{"compound": "corundum-type Ti₂O₃ (0001) surface", "system": "7.0 Å thick film", "method": "LDA", "remark": "doubtful: it includes the strain energy of another functional's geometry", "E_surf [J m⁻²]": 2.1}
{"compound": "orthorhombic ordered Zr₀.₅Ti₀.₅Si (100) surface", "space_group": "Pmn2₁", "system": "5.6 Å thick film", "method": "LDA", "WF [eV]": 4.1}
{"compound": "D019 Ti₃Sn", "method": "PBEsol", "unit cell dimension a [Å]": 5.838, "lattice constant c [Å]": 4.701, "D_calc [g/cc]": 6.279, "average nearest-neighbour interatomic distance [Å]": 2.881, "minimum interatomic distance [Å]": 2.873, "experiment": "a = 5.916, c = 4.764 Å (hexagonal D0_19, literature value), density 6 g/cm³"}
{"compound": "rhombohedral InGaNAs (112̄0) surface", "space_group": "R3m", "system": "5.4 Å thick film", "method": "LDA", "E_surf [J m⁻²]": 0.3}